| compound | space group | system | theory | remark | result | observed |
|---|---|---|---|---|---|---|
| cubic SrTiO3 | - | Ga atom occupying a Ti lattice site (Ga(Ti)), substitution level 1/8 | DFT (PBE) | - | ΔE_sub 5.7 eV | - |
| Li4NI | R-3m | neutral Li vacancy (6-fold site), 24-atom cell | DFT (PBE) | - | average nearest-neighbor outward relaxation at the defect site -0.258 Å; max. displacement of host atoms 0.646 Å | - |
| face-centered cubic Co | - | (0 0 1) facet, 14.1 Å thick layer | DFT (PBEsol) | - | electronic DOS g(EF) 1.220 states/eV per atom; spin polarisation near the Fermi level -75.11 %; highest spin magnetic moment among all atomic sites 1.881 μ_B | - |
| monoclinic TaWTe4 | Cm | atomically thin sheet, thickness of 2 layers | PBE+D3(BJ) | - | cleavage energy Ecl 0.7 J/m^2 | - |
| ilmenite-type MgSiO3 | - | (0001) facet, 4.6 Å thick layer | RPBE+D3 | - | EA 1.2 eV | - |
| wurtzite AgBr | P63mc | (11-20) facet, 8.7 Å thick layer | DFT (PBE) | doubtful: it includes the strain energy of another functional's geometry | E_surf 0.1 J/m^2 | - |
| orthorhombic ordered In0.5Ga0.5S | Pmn21 | neutral antisite In on the Ga sublattice (In(Ga)), 32-atom supercell | DFT (PBEsol) | - | average nearest-neighbor outward relaxation at the defect site 0.139 Å; max. displacement of host atoms 0.189 Å | - |
| orthorhombic PtNiGe2 | Pmc21 | (0 1 0) facet, 11.9 Å thick layer | PW91 | - | electron work function 4.5 eV | - |
| rhombohedral WSSe | R3m | - | DFT (r2SCAN) | - | calculated minimum direct band gap 1.919 eV | WSSe (alloy, P63/mmc): optical gap 1.77 eV (1 layer, micro-photoluminescence peak) |
| rutile GeO2 | - | (0 0 1) facet, 4.4 Å thick layer | DFT (PBE) | - | EA 6.4 eV | - |
| TiReFeCo | P4mm | Hf substituting for Ti, 12.5% Hf | DFT-LDA | - | mean density of states in a window of roughly ±0.4 eV centred on EF 1.349 states/eV per atom; spin polarisation near the Fermi level -22.02 %; total spin magnetic moment of the cell 13.89 μ_B; highest spin magnetic moment among all atomic sites 1.164 μ_B | - |
| Sn2GeSiO8 | Imm2 | - | DFT (PBE) | doubtful: it includes the strain energy of another functional's geometry | formation enthalpy -1.7 eV atom⁻¹ | - |